Formula  Space group  Functional  Remark  Result  observed
MnFeAs  Pnma  r²SCAN  -  volumetric mass density 7.09 g/cm³; E_compound − E_competing phases 75 meV per atom; atomization energy per atom 3.81 eV/atom; electronic density of states at the Fermi level N(EF) 0.50 per eV per atom  -
Li2CrF6  P42/mnm  r2SCAN+U  the magnetic order is undecided  maximum magnetic moment on an individual atom 1.64 Bohr magnetons; μ_0M_s 0.25 T; lowest energy among non-FM spin configurations, referenced to FM 1 meV per magnetic atom  -
SnSeS  P3m1, #156  HSE06  -  calculated minimum direct energy gap 2.22 eV; volumetric mass density 4.58 g/cm³; E_compound − E_competing phases 14 meV per atom  -
PbF2  P-62c, #190  HSE06  -  calculated minimum direct energy gap 5.23 eV  PbF2 (Fm-3m): band gap = 5.84 eV (298 K, reflectance)
CaMn2B6  Immm  PBE  -  ΔEf -0.45 eV/atom  -
K3BP2  C2/c, #15  HSE06  -  calculated energy band gap 2.41 eV  -
KAgF4  I4/mcm, #140  r²SCAN  -  volumetric mass density 3.76 g/cm³; atomization energy per atom 3.13 eV/atom  density = 3.81 g/cm³ (KBrF4 type, powder, X-ray density)
Th3Ir3Pd2  Cmcm, #63  PBE  -  ΔEf -0.92 eV/atom  -
orthorhombic BeSiN2  Pna21  PBE  -  ΔEf -1.19 eV/atom  -
Ti3O4  Fd-3m, #227  r²SCAN  -  volumetric mass density 4.47 g/cm³; E_compound − E_competing phases 137 meV per atom; atomization energy per atom 6.56 eV/atom; electronic density of states at the Fermi level N(EF) 0.40 per eV per atom  -
L12 ZrIr3  Pm-3m, #221  PBE  -  ΔEf -0.74 eV/atom  -
NaTlTe2  I4/mcm, #140  r2SCAN+rVV10  -  ΔEf -0.51 eV/atom  -
MgTi2CrPd2  P4/mmm  r²SCAN  -  volume 15.3 Å³/atom  -
BaFeO3  C2/c, #15  r2SCAN+U  -  volumetric mass density 5.92 g/cm³; E_compound − E_competing phases 80 meV per atom  BaFeO3 (perovskite type): density = 6.303 g/cm³ (X-ray cell volume)
NbO  P-62m, #189  PBE  -  modulus of rigidity (G) 55.9 GPa; E 155 GPa  -
Cr2P  P-62m  r²SCAN  -  maximum magnetic moment on an individual atom 3.06 Bohr magnetons; μ_0M_s 0.28 T; abs((N_↑ − N_↓)/(N_↑ + N_↓)) at EF 57 %  -
BaPbF6  R-3m  PBE  -  magnetization M 0.00 Bohr magnetons per atom  -
Rb2Pb2O3  P42/nnm, #134  r2SCAN+rVV10  -  volumetric mass density 6.33 g/cm³; E_compound − E_competing phases 16 meV per atom; atomization energy per atom 3.76 eV/atom  -
Ag2S  P42/nnm, #134  HSE06  -  calculated energy band gap 1.49 eV  Ag2S (α, acanthite, P21/c): band gap = 0.9 eV (300 K, direct)
CuCrZrSe4  P4122, #91  r2SCAN+rVV10  -  magnetization M 0.00 Bohr magnetons per atom  -
MnRu  Pm-3m, #221  r²SCAN  -  magnetization M 1.57 Bohr magnetons per atom  -
LiClO4  Cmcm, #63  r2SCAN+rVV10  -  ΔEf -0.71 eV/atom  LiClO4 (Pnma): formation enthalpy = -368.6 kJ/mol
Mn2OCl2  P-3m1, #164  r²SCAN  -  volume 17.6 Å³/atom  -
NaOCN  P21/c, #14  PBE  -  magnetization M 0.00 Bohr magnetons per atom  -